DFT results

DFT (LDA) gives Zn6Co2FeMnBe6 (space group I-42m) a density of 6.860 g/cm³, a mean distance to the nearest neighbour of 2.379 Å, a lattice constant a of 4.919 Å, a lattice constant c of 13.51 Å, a mean distance from Mn to its 12 nearest neighbours of 2.484 Å and a mean distance from Fe to its 12 nearest neighbours of 2.479 Å.
rev-vdW-DF2 gives Co2Br5Cl (space group Amm2) a density of 4.665 g/cm³, a mean distance to the nearest neighbour of 2.339 Å, a lattice constant a of 5.855 Å, a lattice constant b of 10.87 Å, a lattice constant c of 6.187 Å and a mean distance from Cl to its 2 nearest neighbours of 2.252 Å.
DFT-PBE gives CoFeMo2Cr2B4 (space group P2/m) a density of 7.825 g/cm³, a mean distance to the nearest neighbour of 2.077 Å, a lattice constant a of 5.550 Å, a lattice constant b of 3.115 Å, a lattice constant c of 5.572 Å and a β of the conventional cell of 90.93 °.
DFT-PBEsol predicts that theta-Al2O3 has a density of 3.593 g/cm³, a mean distance to the nearest neighbour of 1.791 Å, a lattice constant a of 11.81 Å, a lattice constant b of 2.919 Å, a lattice constant c of 5.634 Å and a β of the conventional cell of 104.1 °. As measured, Al2O3 (C2/m) has a density of 3600 kg/m³ (θ, approximate value) and a = 11.795, b = 2.91, c = 5.621 Å (powder, diffraction structure refinement, on the paper's own axes).
DFT-PBEsol predicts that Hf2TaNb2CN4 (space group Cm) has a density of 11.96 g/cm³, a mean distance to the nearest neighbour of 2.173 Å, a lattice constant a of 10.44 Å, a lattice constant b of 3.133 Å, a lattice constant c of 7.718 Å and a β of the conventional cell of 119.5 °.
DFT-r2SCAN gives ordered CdTe0.5Se0.5 (space group Cm) a density of 5.596 g/cm³, a mean distance to the nearest neighbour of 2.711 Å, a lattice constant a of 16.60 Å, a lattice constant b of 4.498 Å, a lattice constant c of 7.753 Å and a β of the conventional cell of 117.8 °.
DFT-PBE predicts that Cs2K2Ag2SbBi (space group Pm) has a density of 4.523 g/cm³, a mean distance to the nearest neighbour of 3.270 Å, a lattice constant a of 7.060 Å, a lattice constant b of 6.794 Å, a lattice constant c of 7.090 Å and a β of the conventional cell of 106.0 °.
DFT-PBE gives Al6AsNSb4 (space group P3m1) a density of 3.975 g/cm³, a mean distance to the nearest neighbour of 2.452 Å, a lattice constant a of 4.165 Å, a lattice constant c of 20.52 Å, a mean distance from As to its 4 nearest neighbours of 2.517 Å and a mean distance from N to its 4 nearest neighbours of 2.295 Å.
DFT-PBEsol gives L10 PdAu (space group P4/mmm) a density of 16.04 g/cm³, a mean distance to the nearest neighbour of 2.810 Å, a mean distance from Pd to its 12 nearest neighbours of 2.811 Å and a mean distance from Au to its 12 nearest neighbours of 2.811 Å.
DFT-PBEsol predicts that ordered Mg0.25Cd0.75O (space group P-43m) has a density of 5.917 g/cm³, a mean distance to the nearest neighbour of 2.061 Å, a lattice constant a of 4.925 Å, a mean distance from Cd to its 4 nearest neighbours of 2.186 Å and a mean distance from Mg to its 4 nearest neighbours of 1.986 Å.
DFT-PBE predicts that LuNaO2 (space group I4_1/amd) has a density of 7.499 g/cm³, a mean distance to the nearest neighbour of 2.225 Å, a lattice constant a of 4.516 Å, a lattice constant c of 9.988 Å and a mean distance from Lu to its 6 nearest neighbours of 2.253 Å.
DFT-PBEsol gives Cs6OBrCl3 (space group R-3c) a density of 3.946 g/cm³, a mean distance to the nearest neighbour of 3.058 Å, a lattice constant a of 13.07 Å, a lattice constant c of 17.05 Å, a mean distance from Cl to its 6 nearest neighbours of 3.518 Å and a mean distance from Br to its 6 nearest neighbours of 3.516 Å.
DFT-r2SCAN predicts that NiPtCu4Fe2 (space group Amm2) has a density of 10.53 g/cm³, a mean distance to the nearest neighbour of 2.515 Å, a lattice constant a of 4.239 Å, a lattice constant b of 5.101 Å, a lattice constant c of 9.036 Å and a mean distance from Fe to its 12 nearest neighbours of 2.587 Å.
DFT-PBEsol gives L12-ordered Pd3Ni a density of 11.52 g/cm³, a mean distance to the nearest neighbour of 2.680 Å, a lattice constant a of 3.791 Å, a mean distance from Ni to its 12 nearest neighbours of 2.680 Å and a mean distance from Pd to its 12 nearest neighbours of 2.680 Å.
r2SCAN+rVV10 predicts that W2TeSSe2 (space group Pm) has a density of 8.908 g/cm³, a mean distance to the nearest neighbour of 2.527 Å, a lattice constant a of 5.753 Å, a lattice constant b of 3.328 Å, a lattice constant c of 13.34 Å and a β of the conventional cell of 90.01 °.
DFT-PBEsol gives Ti4PbCaBa2O12 (space group I4/mmm) a density of 6.168 g/cm³, a mean distance to the nearest neighbour of 2.117 Å, a lattice constant a of 5.570 Å, a lattice constant c of 15.71 Å, a mean distance from Ca to its 12 nearest neighbours of 2.741 Å and a mean distance from Pb to its 12 nearest neighbours of 2.763 Å.
DFT-PBEsol predicts that SnTiNiCoO6 (space group R3) has a density of 6.012 g/cm³, a mean distance to the nearest neighbour of 1.964 Å, a lattice constant a of 5.144 Å, a lattice constant c of 13.75 Å, a mean distance from Ni to its 6 nearest neighbours of 2.062 Å and a mean distance from Co to its 6 nearest neighbours of 2.071 Å.
DFT-r2SCAN predicts that In4ScY7N12 (space group I4/mmm) has a density of 6.490 g/cm³, a mean distance to the nearest neighbour of 2.369 Å, a lattice constant a of 4.802 Å, a lattice constant c of 28.73 Å, a mean distance from Sc to its 6 nearest neighbours of 2.366 Å and a mean distance from Y to its 6 nearest neighbours of 2.400 Å.
DFT-PBEsol gives Ga2AlIn3N6 (space group P31m) a density of 6.226 g/cm³, a mean distance to the nearest neighbour of 1.969 Å, a lattice constant a of 5.781 Å, a lattice constant c of 5.481 Å, a mean distance from Ga to its 4 nearest neighbours of 2.005 Å and a mean distance from Al to its 4 nearest neighbours of 1.942 Å.
DFT-r2SCAN gives Sn2Zn2Sb3P (space group P1) a density of 5.462 g/cm³, a mean distance to the nearest neighbour of 2.525 Å, a mean distance from Sb to its 4 nearest neighbours of 2.737 Å and a mean distance from P to its 4 nearest neighbours of 2.472 Å.
DFT-PBE gives Zn2Hg2SeSTe2 (space group Pm) a density of 6.426 g/cm³, a mean distance to the nearest neighbour of 2.597 Å, a lattice constant a of 7.475 Å, a lattice constant b of 4.323 Å, a lattice constant c of 14.58 Å and a β of the conventional cell of 99.92 °.
DFT-PBEsol predicts that Ti2SO3 (space group Amm2) has a density of 4.021 g/cm³, a mean distance to the nearest neighbour of 2.022 Å, a lattice constant a of 3.013 Å, a lattice constant b of 6.456 Å, a lattice constant c of 7.466 Å and a mean distance from O to its 3 nearest neighbours of 1.975 Å.
DFT-PBEsol gives TiHfMgSrO6 (space group Pmmm) a density of 5.803 g/cm³, a mean distance to the nearest neighbour of 2.116 Å, a lattice constant a of 3.981 Å, a lattice constant b of 5.579 Å, a lattice constant c of 5.596 Å and a mean distance from Sr to its 12 nearest neighbours of 2.810 Å.
DFT-PBEsol predicts that delafossite CuInO2 has a density of 6.381 g/cm³, a mean distance to the nearest neighbour of 1.915 Å and a mean distance from In to its 6 nearest neighbours of 2.185 Å.
DFT-PBE predicts that MoIn (space group Pm-3m) has a density of 9.618 g/cm³, a mean distance to the nearest neighbour of 2.870 Å, a mean distance from Mo to its 8 nearest neighbours of 2.870 Å and a mean distance from In to its 8 nearest neighbours of 2.870 Å.
DFT-r2SCAN predicts that SnSi2Ge5 (space group P-42m) has a density of 4.774 g/cm³, a mean distance to the nearest neighbour of 2.454 Å, a lattice constant a of 5.716 Å, a lattice constant c of 5.728 Å, a mean distance from Si to its 4 nearest neighbours of 2.430 Å and a mean distance from Sn to its 4 nearest neighbours of 2.580 Å.
DFT-PBE gives ordered Zr0.25Hf0.75O2 (space group C2/m) a density of 8.167 g/cm³, a mean distance to the nearest neighbour of 2.096 Å, a lattice constant a of 9.738 Å, a lattice constant b of 6.470 Å, a lattice constant c of 4.871 Å and a β of the conventional cell of 90.06 °.
DFT-PBE gives ZnCd3O4 (space group P-43m) a density of 6.202 g/cm³, a mean distance to the nearest neighbour of 2.090 Å, a lattice constant a of 4.999 Å, a mean distance from Zn to its 4 nearest neighbours of 2.011 Å and a mean distance from Cd to its 4 nearest neighbours of 2.221 Å.
DFT-PBEsol gives GaS (space group Pnnm) a density of 4.219 g/cm³, a mean distance to the nearest neighbour of 2.326 Å, a lattice constant a of 4.597 Å, a lattice constant b of 9.582 Å, a lattice constant c of 3.638 Å and a mean distance from Ga to its 4 nearest neighbours of 2.372 Å. In the lab, GaS (P63/mmc) shows a density of 3.86 g/cm³ (298 K).
rev-vdW-DF2 predicts that WTeS (space group Cm) has a density of 8.596 g/cm³, a mean distance to the nearest neighbour of 2.520 Å, a lattice constant a of 5.771 Å, a lattice constant b of 9.972 Å, a lattice constant c of 7.049 Å and a β of the conventional cell of 101.1 °.
PBE+D3(BJ) predicts that NbTaBr5Cl3 (space group P1) has a density of 4.733 g/cm³, a mean distance to the nearest neighbour of 2.476 Å, a lattice constant a of 6.946 Å, a lattice constant b of 7.007 Å, a lattice constant c of 7.348 Å and a mean distance from Nb to its 6 nearest neighbours of 2.513 Å.
DFT-PBEsol predicts that NbTaTe4Se4 (space group P2) has a density of 7.197 g/cm³, a mean distance to the nearest neighbour of 2.700 Å, a lattice constant a of 6.204 Å, a lattice constant b of 6.229 Å, a lattice constant c of 6.568 Å and a β of the conventional cell of 90.03 °.